Benchmark for ScMn4Al8 (I4/mmm)

### Lattice constant c
| source | value | notes |
|---|---|---|
| DFT-PBEsol | 4.865 Å | calculated |
| DFT-PBE | 4.992 Å | calculated |
| experiment | 5.063 Å | diffraction |

### Lattice constant a
| source | value | notes |
|---|---|---|
| DFT-PBE | 8.733 Å | calculated |
| DFT-PBEsol | 8.626 Å | calculated |
| experiment | 8.773 Å | diffraction |

### Volume
| source | value | notes |
|---|---|---|
| DFT-r2SCAN | 14.98 Å³/atom | calculated |
| revPBE | 14.4 Å³/atom | calculated |
| DFT-PBEsol | 13.92 Å³/atom | calculated |
| DFT-PBE | 14.17 Å³/atom | calculated |
| MACE-MPA-0 (machine-learned potential) | 14.61 Å³/atom | calculated |
| SevenNet-0 (machine-learned potential) | 14.79 Å³/atom | calculated |
| experiment | 14.99 Å³/atom | diffraction |